DFT results

compound & space group & method & result & experiment \\
\hline
rhombohedral yttrium iodide YI3 & R-3, rhombohedral & r²SCAN+D4 & volume 43.5 Å³/atom & volume 42.23 Å³/atom (293 K, diffraction) \\
Tl3BiTe3 & R3m & HSE06 & calculated band gap 0.75 eV & - \\